crystal	symmetry	case	functional	remark	highest-frequency Γ mode without LO–TO splitting [1/cm]	observed
cubic Ni3CuO	Pm-3m	-	PET-OMat-S (machine-learned potential)	without LO-TO splitting	565	-
hexagonal ordered Al2In0.5Ga0.5N	P-6m2	-	PET-OMat-S (machine-learned potential)	without LO-TO splitting	468	-
PdNiCuSn	Pmmm	+3.6% shear strain between [001] and [010]	HSE06	without LO-TO splitting	224	-
orthorhombic CaZn2O3	Immm	-	rigid-ion Morse (force field)	without LO-TO splitting	698	-
Y2Hf2Ni3	R-3m	-	SevenNet-0 (machine-learned potential)	without LO-TO splitting	182	-
orthorhombic TaNb11	Immm	-	MACE-MPA-0 (machine-learned potential)	without LO-TO splitting	206	-
tetragonal Co3Pd2	P4/mmm	-	EAM (force field)	without LO-TO splitting	286	-
monoclinic Ag2SbInTe4	C2	-	PET-OMat-S (machine-learned potential)	without LO-TO splitting	146	-
Ru2O3	Cmcm	-	PET-OMat-S (machine-learned potential)	without LO-TO splitting	604	-
orthorhombic RuPd4CoSi3	Amm2	-	PBEsol	without LO-TO splitting	408	-
trigonal barium titanium trisulfide	P3m1	-	PBEsol	without LO-TO splitting	406	BaTiS3 (hexagonal room-temperature phase, P63cm): highest zone-centre phonon = 385 cm⁻¹ (300 K, polarized Raman)
tetragonal TiNb6	I4/mmm	-	SevenNet-l3i5 (machine-learned potential)	without LO-TO splitting	191	-
hexagonal vanadium-gallium	P6_3/mmc	-	LDA	without LO-TO splitting	308	-
NaCl-type yttrium monoselenide	-	-	WC	without LO-TO splitting	213	-
orthorhombic TaW2Pb	Ama2	-	SevenNet-0 (machine-learned potential)	doubtful: it relaxed to a cell whose proportions differ from the given one's by over 8%; without LO-TO splitting	179	-
tetragonal Cd5Cu	P4/mmm	-	AM05	without LO-TO splitting	171	-